Computed values

TiNi2Ga (Fm-3m), on the lattice of TiNi2Sn
functional: DFT-LDA
DOS within ~0.2 eV of EF: 0.886 states/eV per atom
average Fermi velocity: 2.739 10⁵ m/s
arithmetic mean of the Voigt and Reuss shear moduli: 28.82 GPa
modulus of elasticity (Hill average): 80.00 GPa
c11: 143.2 GPa
c12: 107.0 GPa

C1 Nb2 Zr1 (P6_3/mmc)
functional: DFT (PBE)
DOS within ~0.2 eV of EF: 1.006 states/eV per atom

CsCl-type LiAg (Pm-3m)
functional: DFT (PBEsol)
DOS within ~0.2 eV of EF: 0.293 states/eV per atom
Drude plasma energy ħω_p averaged over directions: 7.666 eV
⟨ρλ⟩ (orientational average): 9.441 10⁻¹⁶ Ω m²

Au1 Mg1 (P4/nmm)
functional: DFT (PBE)
DOS within ~0.2 eV of EF: 0.352 states/eV per atom
average Fermi velocity: 9.341 10⁵ m/s

Al2 Cu1 (Immm)
functional: r2SCAN meta-GGA
DOS within ~0.2 eV of EF: 0.326 states/eV per atom
average Fermi velocity: 11.17 10⁵ m/s

ZrRuNiSi2 (I-4m2)
functional: LAK
DOS within ~0.2 eV of EF: 0.411 states/eV per atom

dicalcium nitride (R-3m)
functional: revPBE
DOS within ~0.2 eV of EF: 0.284 states/eV per atom
average Fermi velocity: 4.909 10⁵ m/s
Drude plasma energy ħω_p averaged over directions: 2.745 eV
ab-plane unscreened plasma frequency: 3.303 eV
c-axis unscreened plasma energy: 0.887 eV
⟨ρλ⟩ (orientational average): 32.53 10⁻¹⁶ Ω m²
measured: plasma energy 2.78 eV (Drude-Lorentz fit to reflectivity)

KAu2 (P6/mmm)
functional: DFT (PBEsol)
DOS within ~0.2 eV of EF: 0.215 states/eV per atom
average Fermi velocity: 10.04 10⁵ m/s
Drude plasma energy ħω_p averaged over directions: 4.483 eV
ab-plane unscreened plasma frequency: 5.295 eV
c-axis unscreened plasma energy: 2.054 eV
⟨ρλ⟩ (orientational average): 24.21 10⁻¹⁶ Ω m²

Ga2 Li1 Sn1 (Fm-3m)
functional: rev-vdW-DF2
remark: doubtful
DOS within ~0.2 eV of EF: 0.493 states/eV per atom
average Fermi velocity: 8.222 10⁵ m/s

PtCu3 (Pm-3m), +1.2% uniaxial strain along [001]
functional: r2SCAN meta-GGA
DOS within ~0.2 eV of EF: 0.407 states/eV per atom
average Fermi velocity: 5.612 10⁵ m/s
Drude plasma energy ħω_p averaged over directions: 6.798 eV
ab-plane unscreened plasma frequency: 6.825 eV
c-axis unscreened plasma energy: 6.742 eV
⟨ρλ⟩ (orientational average): 8.818 10⁻¹⁶ Ω m²

rutile iridium dioxide, (100) in-plane biaxial strain of -2.25%, no out-of-plane cell relaxation
functional: DFT (PBEsol)
DOS within ~0.2 eV of EF: 0.439 states/eV per atom
Drude plasma energy ħω_p averaged over directions: 4.125 eV
⟨ρλ⟩ (orientational average): 11.45 10⁻¹⁶ Ω m²
energy relative to the unstrained structure: 24.98 meV per atom
mean in-plane normal stress in the tension-positive convention: -17.80 GPa

Mo1 Ti1 (P2_1/m)
functional: DFT (PBEsol)
DOS within ~0.2 eV of EF: 1.134 states/eV per atom
average Fermi velocity: 3.295 10⁵ m/s
Drude plasma energy ħω_p averaged over directions: 5.316 eV
⟨ρλ⟩ (orientational average): 7.426 10⁻¹⁶ Ω m²

Ag1 Sn3 (I4/mmm)
functional: DFT (PBE)
DOS within ~0.2 eV of EF: 0.474 states/eV per atom
average Fermi velocity: 9.856 10⁵ m/s

Zr4CN3 (P4/mmm)
functional: DFT (PBE)
DOS within ~0.2 eV of EF: 0.314 states/eV per atom

L12 ScPt3 (Pm-3m), under uniaxial strain of +4.5% in the [001] direction, other dimensions fixed
functional: RPBE
DOS within ~0.2 eV of EF: 0.710 states/eV per atom
average Fermi velocity: 3.728 10⁵ m/s

K (Im-3m)
functional: DFT-LDA
DOS within ~0.2 eV of EF: 0.741 states/eV per atom
average Fermi velocity: 8.289 10⁵ m/s
Drude plasma energy ħω_p averaged over directions: 4.236 eV
⟨ρλ⟩ (orientational average): 21.72 10⁻¹⁶ Ω m²
measured: plasma energy 3.72 eV (bcc, optical)

NiAl2 (Cmcm)
functional: DFT (PBE)
DOS within ~0.2 eV of EF: 0.454 states/eV per atom

rock-salt TiN (Fm-3m), at 6 GPa
functional: DFT (PBE)
DOS within ~0.2 eV of EF: 0.414 states/eV per atom
average Fermi velocity: 7.145 10⁵ m/s

C1 Si1 Ta1 W1 (P3m1), at the lattice parameters of WMoCSi
functional: WC
DOS within ~0.2 eV of EF: 0.627 states/eV per atom
average Fermi velocity: 2.920 10⁵ m/s

Al2 C1 Ge1 (P6_3/mmc)
functional: DFT-LDA
remark: doubtful
DOS within ~0.2 eV of EF: 0.110 states/eV per atom

Mo1 N1 Si1 W1 (Pmm2), at the lattice parameters of WMoCSi
functional: r2SCAN meta-GGA
DOS within ~0.2 eV of EF: 0.423 states/eV per atom
average Fermi velocity: 4.193 10⁵ m/s
Drude plasma energy ħω_p averaged over directions: 4.282 eV
⟨ρλ⟩ (orientational average): 13.10 10⁻¹⁶ Ω m²

rock-salt scandium monoselenide
functional: DFT (PBEsol)
DOS within ~0.2 eV of EF: 0.590 states/eV per atom
average Fermi velocity: 6.705 10⁵ m/s
arithmetic mean of the Voigt and Reuss shear moduli: 44.33 GPa
modulus of elasticity (Hill average): 114.5 GPa
c11: 225.0 GPa
c12: 25.15 GPa

cubic Laves phase SrIr2
functional: r2SCAN meta-GGA
DOS within ~0.2 eV of EF: 0.960 states/eV per atom

Cu (Fm-3m)
functional: DFT (PBE)
DOS within ~0.2 eV of EF: 0.293 states/eV per atom
average Fermi velocity: 11.27 10⁵ m/s
Drude plasma energy ħω_p averaged over directions: 9.109 eV
⟨ρλ⟩ (orientational average): 6.725 10⁻¹⁶ Ω m²
measured: plasma energy 9.3 eV (optical constants)